Calculated properties

## Lu2NiZnSi2 in Pmm2
PBEsol results
remark: doubtful: it relaxed to a cell whose proportions differ from the given one's by over 8%
ΔE_f: -0.72 eV atom⁻¹

## SiC (silicon carbide) in P6̄m2
rev-vdW-DF2 results
volume per atom: 13.8 Å³/atom
observed: SiC (24-layer polytype, R3m): volume 10.37 Å³/atom (diffraction)

## Ba₃Cl₃P in Pm3̄m
r2SCAN results
direction-averaged hole mass m_h (harmonic mean): 0.404 mₑ

## AlCaMgZn₂ in I4̄m2
HSE03 results
volume per atom: 21.3 Å³/atom

## L21 Cu₂InZr, pressurized to 2 GPa
PBEsol results
density of states within about 0.2 eV of the Fermi energy: 0.325 states/eV per atom
average Fermi velocity: 6.955 10⁵ m/s
VRH shear modulus G: 58.78 GPa
polycrystalline Young's modulus (Hill): 155.0 GPa
elastic modulus C11: 188.9 GPa
elastic modulus C12: 119.0 GPa

## ZrSi (zirconium monosilicide) in Fm3̄m
HSE06 results
density of states within about 0.2 eV of the Fermi energy: 0.193 states/eV per atom
average Fermi velocity: 5.229 10⁵ m/s

## BrClH₂O₂PbSr in Cm, +3% [100] uniaxial strain, lateral dimensions fixed
r2SCAN results
mean NN distance: 1.795 Å
d_min(Sr–first shell): 2.493 Å
longest Sr–X distance (X = first-shell neighbor): 2.571 Å

## CrIrNiPt in Pmmm
PBEsol+SOC results
density of states within about 0.2 eV of the Fermi energy: 1.334 states/eV per atom
maximum local spin moment: 2.184 Bohr magnetons
max. abs. orbital moment on a single atom: 0.088 Bohr magnetons

## MgP₂Sn₂ in Cmc2₁
MACE-MPA-0 (machine-learned potential) results
B_0: 31 GPa

## Nb₃Te in Pm3̄n
r2SCAN+SOC results
density of states within about 0.2 eV of the Fermi energy: 0.524 states/eV per atom

## GaHfIr₂ in Fmmm
LDA results
density of states within about 0.4 eV of the Fermi energy: 0.234 states/eV per atom

## CMgMnNi₂ in P4/mmm
r2SCAN results
remark: not the ground state
net spin moment: 0.53 μ_B/atom

## MoSi2-type PdTi₂
WC results
density of states within about 0.2 eV of the Fermi energy: 0.619 states/eV per atom
average Fermi velocity: 4.234 10⁵ m/s

## ordered Mn₂Ga₀.₅Al₀.₅ in Cmmm, ε_biax = -2.4% in the (001) plane
r2SCAN results
density of states within about 0.2 eV of the Fermi energy: 0.952 states/eV per atom
E_strain: 20.03 meV per atom
half-trace of the in-plane stress tensor (compression negative): -12.61 GPa

## Ge₂N₂O in Cmc2₁
r2SCAN results
remark: without LO-TO splitting
ω_max(Γ): 910 1/cm

## B₂NiY in Amm2
r2SCAN results
cell length a: 3.828 Å
b: 4.792 Å
lattice constant c: 5.944 Å
crystal density: 5.154 g cm⁻³
mean NN distance: 1.967 Å
d_min(Y–first shell): 2.722 Å